First-principles data

Calculations on ordered In₀.₅Ga₀.₅S (No. 187) (+2.25% biaxial strain parallel to (0001), zero out-of-plane strain) with LDA yield a calculated lowest direct band-gap energy E_dir of 0.596 eV.
Calculations on CsCu₂Br₃ (No. 63) (ε_[010] = +0.5%, uniaxial) with r2SCAN yield a calculated lowest direct band-gap energy E_dir of 1.899 eV. Experiment gives unstrained CsCu2Br3 (Cmcm) an optical gap of 3.89 eV (powder, photoluminescence excitation peak at room temperature).
Calculations on ordered ZnSn₀.₅Ge₀.₅N₂ (No. 7) (P = 7.5 GPa) with PBEsol yield a calculated lowest direct band-gap energy E_dir of 0.911 eV.
Calculations on In₂GaBAs₄ (No. 82) (biaxial ε∥ = -1%, (100) plane) with AM05 yield a calculated lowest direct band-gap energy E_dir of 0.644 eV.